Computed values

Al2PAs (R3m, rhombohedral), at 1 GPa | DFT (PBE) | relative volume change -1.296 %
LiMnNbO4 (P4322, tetragonal) | DFT (LDA) (remark: not the ground state) | maximum local spin moment 4.303 μ_B
YSc4InN6 (C2) | revPBE (remark: doubtful: it includes the strain energy of another functional's geometry) | formation enthalpy -1.54 eV atom⁻¹
Co (Fm-3m, cubic) | DFT (PBE) | crystal density 8.958 g/cm3 | ⟨d_NN⟩ 2.491 angstrom | a 3.522 angstrom | average of the 12 shortest interatomic distances from the Co site 2.491 angstrom [measured: density = 8.8 g/cm³ (fcc, 298 K), a = 3.54 Å]